{"compound": "L12 trinickel silicide", "method": "DFT-PBEsol", "mean Fermi velocity ⟨vF⟩ [10⁵ m/s]": 1.663, "ħω_p (directional average) [eV]": 1.845, "direction-averaged ρλ [10⁻¹⁶ Ω m²]": 24.23}
{"compound": "Ag", "space_group": "Fm-3m", "measured": "plasma energy = 9 eV (approximate, Drude plasma energy)", "method": "DFT-PBE", "mean Fermi velocity ⟨vF⟩ [10⁵ m/s]": 13.88, "ħω_p (directional average) [eV]": 8.974, "direction-averaged ρλ [10⁻¹⁶ Ω m²]": 8.692}
{"compound": "alpha-ditantalum carbide", "system": "-1.2% (0001) biaxial strain", "method": "DFT (r2SCAN)", "remark": "doubtful", "mean Fermi velocity ⟨vF⟩ [10⁵ m/s]": 4.709}
{"compound": "cubic rhenium(VI) oxide", "space_group": "No. 221", "system": "-2% (111) biaxial strain", "measured": "ReO3 (Pm-3m): plasma energy = 5.5 eV (by Drude analysis of optical data, on a bulk sample); unstrained ReO3 (Pm-3m): plasma energy = 5.5 eV", "method": "DFT-PBEsol", "mean Fermi velocity ⟨vF⟩ [10⁵ m/s]": 8.912, "ħω_p (directional average) [eV]": 5.907, "intraband plasma energy for polarisation parallel to the basal plane [eV]": 5.849, "Drude plasma energy ħω_p along the c axis [eV]": 6.021, "direction-averaged ρλ [10⁻¹⁶ Ω m²]": 12.74, "in-plane ρ0 × λ (⊥ c) [10⁻¹⁶ Ω m²]": 12.87}
{"compound": "NiAgCu₂", "space_group": "No. 139", "method": "DFT (r2SCAN)", "mean Fermi velocity ⟨vF⟩ [10⁵ m/s]": 6.185, "ħω_p (directional average) [eV]": 6.011, "intraband plasma energy for polarisation parallel to the basal plane [eV]": 5.761, "Drude plasma energy ħω_p along the c axis [eV]": 6.484, "direction-averaged ρλ [10⁻¹⁶ Ω m²]": 9.233, "in-plane ρ0 × λ (⊥ c) [10⁻¹⁶ Ω m²]": 10.11}
{"compound": "NiAs-type vanadium monophosphide", "method": "DFT-PBE", "remark": "doubtful", "mean Fermi velocity ⟨vF⟩ [10⁵ m/s]": 2.298}
{"compound": "cubic zirconium trialuminide", "method": "DFT (r2SCAN)", "remark": "doubtful", "mean Fermi velocity ⟨vF⟩ [10⁵ m/s]": 7.545}
{"compound": "L11 PtCu", "system": "+3% biaxial strain parallel to (0001), zero out-of-plane strain", "method": "DFT-PBE", "mean Fermi velocity ⟨vF⟩ [10⁵ m/s]": 6.380, "strain energy per atom [meV/atom]": 30.93}